How well do first-principles methods describe SmOCl (P4/nmm)?

### Lattice constant a
| source | value | notes |
|---|---|---|
| PBEsol | 3.918 Å | calculated |
| lab | 3.982 Å | powder X-ray diffraction |

### Lattice constant c
| source | value | notes |
|---|---|---|
| PBEsol | 6.708 Å | calculated |
| lab | 6.721 Å | powder X-ray diffraction |
| lab | 6.729 Å | tetragonal layered, DyOCl-type, 300 K, powder X-ray diffraction |

### Band gap
| source | value | notes |
|---|---|---|
| PBEsol | 0.00 eV | calculated |
| r²SCAN | 0.16 eV | calculated |
| lab | 4.74 eV | optical gap, tetragonal layered, DyOCl-type, powder, diffuse reflectance spectroscopy |

### Formation energy
| source | value | notes |
|---|---|---|
| PBE | -3.058 eV/atom | calculated |
| PBEsol | -2.872 eV/atom | calculated |
| r²SCAN | -3.427 eV/atom | calculated |
| r2SCAN+rVV10 | -3.511 eV/atom | calculated |
| SevenNet-0 (machine-learned potential) | -3.123 eV/atom | calculated |
| lab | -1000.4 kJ/mol, or -3.4562 eV/atom | formation enthalpy, tetragonal, 298 K |
| lab | -992 kJ/mol, or -3.43 eV/atom | formation enthalpy, 298 K |
| lab | -994.9 kJ/mol, or -3.437 eV/atom | formation enthalpy, powder, average of published experimental values |

### Volume
| source | value | notes |
|---|---|---|
| SevenNet-0 (machine-learned potential) | 18.31 Å³/atom | calculated |
| PBE | 18.22 Å³/atom | calculated |
| r2SCAN+rVV10 | 17.58 Å³/atom | calculated |
| PBEsol | 17.16 Å³/atom | calculated |
| r²SCAN | 17.85 Å³/atom | calculated |
| PET-OMat-S (machine-learned potential) | 18.16 Å³/atom | calculated |
| lab | 17.76 Å³/atom | diffraction |